{"formula": "Li4SrP2", "sg": "R-3m", "xc": "DFT (PBEsol)", "cell parameter a [Å]": 4.252, "lattice constant c [Å]": 23.26, "calculated density [g/cm³]": 2.425, "⟨d_NN⟩ [Å]": 2.585}
{"formula": "NOP", "sg": "Cc", "xc": "hybrid DFT (HSE06)", "cell parameter a [Å]": 6.619, "unit cell dimension b [Å]": 6.626, "lattice constant c [Å]": 4.634, "calculated density [g/cm³]": 2.642, "⟨d_NN⟩ [Å]": 1.563, "cell angle beta (conventional cell) [°]": 131.0}
{"formula": "MoW₅", "sg": "Cmmm", "xc": "DFT (r2SCAN)", "cell parameter a [Å]": 3.170, "unit cell dimension b [Å]": 13.43, "lattice constant c [Å]": 4.471, "calculated density [g/cm³]": 17.71, "⟨d_NN⟩ [Å]": 2.741, "average distance from W to its 8 nearest neighbors [Å]": 2.742}
{"formula": "Ba₂O₆TiZr", "sg": "Fm3̄m", "case": "under uniaxial strain of -0.75% in the [111] direction", "xc": "DFT (r2SCAN)", "cell parameter a [Å]": 8.180, "calculated density [g/cm³]": 6.186, "⟨d_NN⟩ [Å]": 2.176, "distance from zirconium to the closest atom in its first coordination shell [Å]": 2.105, "d_max from Zr to its first coordination shell [Å]": 2.105, "avg. transverse strain ε_T [%]": 0.182}
{"formula": "MoNb₃Ru₂", "sg": "Cmmm", "case": "(001)-plane biaxial strain: -0.75%", "xc": "DFT (r2SCAN)", "cell parameter a [Å]": 4.450, "unit cell dimension b [Å]": 13.38, "lattice constant c [Å]": 3.205, "calculated density [g/cm³]": 10.04, "⟨d_NN⟩ [Å]": 2.730, "distance from niobium to the closest atom in its first coordination shell [Å]": 2.718}
{"formula": "Ga2PSb", "sg": "R3m", "xc": "DFT (r2SCAN)", "cell parameter a [Å]": 4.097, "lattice constant c [Å]": 20.15, "calculated density [g/cm³]": 4.968, "⟨d_NN⟩ [Å]": 2.438}
{"formula": "HfIrRhSc", "sg": "F4̄3m", "xc": "DFT (r2SCAN)", "cell parameter a [Å]": 6.475, "calculated density [g/cm³]": 12.69, "⟨d_NN⟩ [Å]": 2.804}
{"formula": "B₂Br₅Cl", "sg": "Pm", "case": "under 4 GPa pressure", "xc": "HSE06+D3", "cell parameter a [Å]": 5.971, "unit cell dimension b [Å]": 6.182, "lattice constant c [Å]": 5.997, "calculated density [g/cm³]": 3.945, "⟨d_NN⟩ [Å]": 1.841, "distance from chlorine to the closest atom in its first coordination shell [Å]": 1.721}
{"formula": "thortveitite (Sc2Si2O7)", "sg": "C2/m", "case": "at 6 GPa", "xc": "DFT (r2SCAN)", "cell parameter a [Å]": 6.469, "unit cell dimension b [Å]": 8.382, "lattice constant c [Å]": 4.645, "calculated density [g/cm³]": 3.483, "⟨d_NN⟩ [Å]": 1.698, "distance from scandium to the closest atom in its first coordination shell [Å]": 2.068, "measured": "Sc2Si2O7 (C2/m): a = 6.505, b = 8.501, c = 4.68 Å (295 K, powder X-ray diffraction, on the paper's own axes); Sc2Si2O7 (C2/m) at ambient pressure: density = 3.39 g/cm³"}
{"formula": "thortveitite-type In2Ge2O7", "sg": "C2/m", "xc": "hybrid DFT (HSE06)", "cell parameter a [Å]": 6.678, "unit cell dimension b [Å]": 8.843, "lattice constant c [Å]": 4.951, "calculated density [g/cm³]": 5.668, "⟨d_NN⟩ [Å]": 1.812, "cell angle beta (conventional cell) [°]": 102.6, "measured": "a = 6.647, b = 8.773, c = 4.918 Å (300 K, X-ray diffraction, on the paper's own axes)"}
{"formula": "CsLi₂Sb", "sg": "R3̄m", "xc": "hybrid DFT (HSE06)", "cell parameter a [Å]": 4.801, "lattice constant c [Å]": 19.41, "calculated density [g/cm³]": 3.452, "⟨d_NN⟩ [Å]": 2.965}
{"formula": "CaCl₂I₂Rb₂", "sg": "I4/mmm", "case": "(001)-plane biaxial strain: -1%", "xc": "DFT (r2SCAN)", "cell parameter a [Å]": 5.325, "lattice constant c [Å]": 18.67, "calculated density [g/cm³]": 3.362, "⟨d_NN⟩ [Å]": 3.075, "distance from calcium to the closest atom in its first coordination shell [Å]": 2.662, "d_max from Ca to its first coordination shell [Å]": 2.662}
{"formula": "Mg₂O₄Pd", "sg": "Cmmm", "xc": "hybrid DFT (HSE06)", "cell parameter a [Å]": 5.962, "unit cell dimension b [Å]": 8.473, "lattice constant c [Å]": 2.991, "calculated density [g/cm³]": 4.815, "⟨d_NN⟩ [Å]": 2.022}
{"formula": "Ga₄NP₂Sb", "sg": "Pmm2", "xc": "DFT (r2SCAN)", "cell parameter a [Å]": 3.802, "unit cell dimension b [Å]": 3.831, "lattice constant c [Å]": 10.72, "calculated density [g/cm³]": 5.067, "⟨d_NN⟩ [Å]": 2.284}
{"formula": "Mg₅O₆Zn", "sg": "P4/mmm", "xc": "DFT (r2SCAN)", "cell parameter a [Å]": 2.978, "lattice constant c [Å]": 12.63, "calculated density [g/cm³]": 4.196, "⟨d_NN⟩ [Å]": 2.095}
{"formula": "AlN₄Sc₃", "sg": "Pm3̄m", "xc": "DFT (r2SCAN)", "cell parameter a [Å]": 4.421, "calculated density [g/cm³]": 4.186, "⟨d_NN⟩ [Å]": 2.211, "distance from scandium to the closest atom in its first coordination shell [Å]": 2.211, "d_max from Sc to its first coordination shell [Å]": 2.211}
{"formula": "O₂TeY₂", "sg": "I4/mmm", "case": "(110)-plane biaxial strain: +1.6%", "xc": "DFT (PBEsol)", "cell parameter a [Å]": 3.905, "lattice constant c [Å]": 12.50, "calculated density [g/cm³]": 5.881, "⟨d_NN⟩ [Å]": 2.467, "distance from oxygen to the closest atom in its first coordination shell [Å]": 2.232, "d_max from O to its first coordination shell [Å]": 2.232}
{"formula": "Al₃P₂Sb", "sg": "I4̄m2", "case": "under uniaxial strain of +2% in the [001] direction", "xc": "DFT (r2SCAN)", "cell parameter a [Å]": 4.008, "lattice constant c [Å]": 17.45, "calculated density [g/cm³]": 3.135, "⟨d_NN⟩ [Å]": 2.445, "distance from aluminum to the closest atom in its first coordination shell [Å]": 2.411, "d_max from Al to its first coordination shell [Å]": 2.614}
{"formula": "BLiMgN₂", "sg": "I4̄m2", "xc": "DFT (PBEsol)", "cell parameter a [Å]": 3.776, "lattice constant c [Å]": 8.853, "calculated density [g/cm³]": 1.844, "⟨d_NN⟩ [Å]": 1.637, "measured": "BLiMgN2 (tetragonal): density = 1.81 g/cm³ (X-ray density)"}
{"formula": "SnTe₄Zr", "sg": "P3m1", "xc": "r2SCAN+D3(BJ)", "cell parameter a [Å]": 4.053, "lattice constant c [Å]": 13.61, "calculated density [g/cm³]": 6.181, "⟨d_NN⟩ [Å]": 2.922}
{"formula": "Nb8AsP7", "sg": "Cmm2", "xc": "DFT (r2SCAN)", "cell parameter a [Å]": 6.702, "unit cell dimension b [Å]": 6.723, "lattice constant c [Å]": 11.48, "calculated density [g/cm³]": 6.646, "⟨d_NN⟩ [Å]": 2.543, "distance from phosphorus to the closest atom in its first coordination shell [Å]": 2.536}
{"formula": "AlV₇", "sg": "Cmmm", "xc": "DFT (PBEsol)", "cell parameter a [Å]": 5.999, "unit cell dimension b [Å]": 8.494, "lattice constant c [Å]": 4.133, "calculated density [g/cm³]": 6.050, "⟨d_NN⟩ [Å]": 2.524}
{"formula": "Cl₃F", "sg": "Cmc2₁", "case": "under 6 GPa pressure", "xc": "HSE06+D3", "cell parameter a [Å]": 5.929, "unit cell dimension b [Å]": 7.537, "lattice constant c [Å]": 6.790, "calculated density [g/cm³]": 2.744, "⟨d_NN⟩ [Å]": 1.828, "distance from chlorine to the closest atom in its first coordination shell [Å]": 1.690}
{"formula": "SnV", "sg": "Cmmm", "xc": "DFT (r2SCAN)", "cell parameter a [Å]": 5.435, "unit cell dimension b [Å]": 9.416, "lattice constant c [Å]": 4.621, "calculated density [g/cm³]": 7.147, "⟨d_NN⟩ [Å]": 2.743, "average distance from V to its 10 nearest neighbors [Å]": 2.748}